Nb8AsP7 in Cmm2; DFT (r2SCAN); volume 16.2 Å³ per atom
orthorhombic Tl2GeClBr3 in Immm, no. 71; hybrid DFT (HSE06); volume 34.1 Å³ per atom
tetragonal Cu2ZnPbTe4 in I-42m, no. 121; DFT (r2SCAN); volume 29.5 Å³ per atom
BaGe2F6 in Immm; DFT-PBEsol; volume 15.7 Å³ per atom
rock salt SnTe; PET-MAD-S 1.6 (machine-learned potential); volume 32.6 Å³ per atom; vs observed: volume = 31.55 Å³/atom (diffraction)
monoclinic BaAlSiN3 in P21, no. 4; HSEsol; volume 12.4 Å³ per atom
cubic Ni2GeO4 in Fd-3m, no. 227, external pressure of 16 GPa; rigid-ion Morse (force field); volume 9.4 Å³ per atom
orthorhombic ZrTiO4 in Pmc21, no. 26; hybrid DFT (HSE06); volume 18.5 Å³ per atom